Q: What does DFT-PBE give for HfO2 [P42/nmc]?
A: The calculated minimum direct band gap is 4.756 eV.
As measured, HfO2 (phase not stated) has a smallest direct gap of 5.9 eV.

Task: estimate the DFT-HSE06 result for Cd$_3$HgZnSe$_5$ [Cm, no. 8].
Answer: calculated minimum direct band gap 1.235 eV

Q: What does revPBE give for a freestanding sheet of scandium chloride (ScCl$_3$)?
A: The calculated minimum direct band gap is 4.000 eV.

Task: estimate the DFT-HSE06 result for chalcopyrite magnesium silicon nitride (+1.6% [001] uniaxial strain, lateral dimensions fixed).
Answer: calculated minimum direct band gap 4.948 eV
Experimentally, MgSiN2 (Pna21) has a smallest direct gap of 6.35 eV (film, optical transmittance).

Q: What does DFT (LDA) give for TiSn$_2$S$_3$Se$_3$ [P3m1, no. 156] ((0001) in-plane biaxial strain of +2.4%) (remark: doubtful: the gap is so narrow that the bands may be crossed or inverted)?
A: The calculated minimum direct band gap is 0.225 eV.

Task: estimate the HSE06@PBE result for ordered Hf$_{0.5}$Zr$_{0.5}$O$_2$ [P$\bar{4}$m2, no. 115] (+3% biaxial strain in (001), no Poisson relaxation).
Answer: calculated minimum direct band gap 5.888 eV

Task: estimate the HSE06@PBE result for PbSb2O6-type SrSb2O6 [P-31m] (-2% uniaxial strain along [0001]).
Answer: calculated minimum direct band gap 4.871 eV

Task: estimate the DFT-PBEsol result for zinc-blende ZnSe [F-43m].
Answer: calculated minimum direct band gap 1.241 eV
Measurements on ZnSe (F-43m) find a band gap of 2.67 eV (300 K, direct).